First-principles data

PtCo3GeSi3 in Pm, +1.2% biaxial strain in the (001) plane | MACE-MPA-0 (machine-learned potential) | V/N 13 Å³/atom
CoFe2Pt4Ni5 in Pmm2 | MACE-MPA-0 (machine-learned potential) | V/N 13 Å³/atom
Sn2SSeTe2 in Cm | rVV10 | V/N 31 Å³/atom
ZnGeN2 in R3m | DFT-PBE | V/N 12 Å³/atom [experiment: ZnGeN2 (Pna21): volume 11.40 Å³/atom (diffraction)]
Ga3PAs2 in P6_3mc | DFT-PBE | V/N 23 Å³/atom
GdIrSi3 in I4mm | DFT-PBEsol | V/N 17 Å³/atom
TiTaCo2Al8 in Imm2, +1% (001) biaxial strain | DFT-PBEsol | V/N 14 Å³/atom
4H-SiC in P63mc | DFT-PBE | V/N 10 Å³/atom [experiment: SiC (R3m): volume 10.33 Å³/atom (diffraction)]